Calculated properties

crystal & space group & experimental value & functional & remark & result \\
\hline
Cr1 Hf2 Mn3 & R$\bar{3}$m, #166 & - & r2SCAN & - & elastic constant C$_{11}$ 219 GPa; elastic constant C$_{12}$ 20.3 GPa; elastic constant C$_{13}$ 19.8 GPa; elastic constant C$_{33}$ 191 GPa; elastic constant C$_{44}$ 76.7 GPa; elastic constant C$_{14}$ 2.9 GPa \\
Al3 Ge2 Ir1 Y3 & P$\bar{6}$2m, #189 & - & r2SCAN & - & ε″ (interband, 0.5 eV) 15; ε″ (interband, 0.75 eV) 5.3; ε″ (interband, 1 eV) 5.8; ε″ (interband, 1.25 eV) 13; ε″ (interband, 1.5 eV) 18; ε″ (interband, 2 eV) 20 \\
Ba1 Mn1 Se4 Si1 & P2$_1$/m, #11 & - & r2SCAN+rVV10 & - & splitting between the top valence band and the next same-spin band 0.08 eV \\
Cl9 Cu2 Ni1 Rb3 & P$\bar{3}$m1, #164 & - & r2SCAN+U & - & occupation n_3p per Cl atom 5.6; occupied Cl 3p band center relative to the Fermi level -1.97 eV \\
Co4 Mg1 P2 & P4$_2$/mnm, #136 & - & r2SCAN & - & main component V$_{zz}$ of the EFG tensor at Mg -1.32 ×10²¹ V/m²; quadrupole asymmetry parameter for magnesium 0.85; modulus of the magnesium nuclear quadrupole coupling e²Qq/h 6.35 MHz; Mg NQR frequency ν$_{NQR}$ (highest line) 1.72 MHz; main component V$_{zz}$ of the EFG tensor at Co 3.03 ×10²¹ V/m²; quadrupole asymmetry parameter for cobalt 0.66 \\
In2 Mg3 S6 & P3m1, #156 & - & r2SCAN+rVV10 & - & Pugh's ductility index (B/G) 4.43; longitudinal sound velocity v$_L$ 5.09 km/s; speed of sound (transverse waves) 2.12 km/s; average speed of sound 2.40 km/s; Debye temp. 251 K; theoretical minimum κ$_L$ 0.64 W m⁻¹ K⁻¹ \\
F4 Fe1 Mn1 & P2$_1$/c, #14 & - & r2SCAN+U & - & average manganese spin moment with its induced spin polarisation included 5 μ_B; average iron spin moment with its induced spin polarisation included 4 μ_B \\
Al1 F5 Mn1 & C2/c, #15 & - & r2SCAN+U & - & average manganese spin moment with its induced spin polarisation included 5 μ_B \\
NH4AgCl3 & P-4m2 & - & r2SCAN & - & formation energy from the elements -0.65 eV/atom \\
Al1 Li1 Mg2 S4 & Pmn2$_1$, #31 & - & r2SCAN & - & n-type DOS effective mass 0.31 m_0; electron effective density of states (Nc) at room temperature 4.3e+18 per cm³; CB1–CB2 separation 0.61 eV; hole mass 2.1 m_0; hole DOS effective mass 2.9 m_0; valence-band effective DOS at room temperature 1.2e+20 per cm³ \\
Mn8PoO16 & P-1 & - & r2SCAN+U & - & electronic density of states at the Fermi level N(E$_F$) 0.15 per eV per atom \\
cubic zirconium oxide sulfide & - & density 4.87 g/cm³ (cubic) & r2SCAN & - & shear modulus G 58.3 GPa; Young's modulus E 154 GPa; negative ratio of transverse to axial strain 0.32; density 4.94 g/cm^3; hydrostatic bulk modulus 143 GPa; A^U 0.01 \\
La8Zn2Al & C2/m & - & r2SCAN & - & L* (CIELAB colour) 86; CIELAB a* -1; CIELAB yellow-blue coordinate b* 0.00; colour coordinate C* (CIELAB) 1 \\
S2 Se1 Sr3 & Immm, #71 & - & r2SCAN+rVV10 & - & bulk modulus K 52 GPa \\
Al1 Ge1 Sr1 & P$\bar{6}$m2, #187 & Debye temperature 215 K (polycrystal, calorimetric, T^3 term of normal-state low-temperature heat capacity) & r2SCAN & metallic, and in good metals electrons carry most of the heat & Pugh's ductility index (B/G) 1.33; longitudinal sound velocity v$_L$ 5.05 km/s; speed of sound (transverse waves) 3.10 km/s; average speed of sound 3.42 km/s; Debye temp. 346 K; theoretical minimum κ$_L$ 0.72 W m⁻¹ K⁻¹ \\
AgCoScF6 & P-31c & - & r2SCAN+U & - & spin splitting between the valence band edges 0.06 eV; energy of the other spin channel's band edge above the conduction band minimum 0.12 eV \\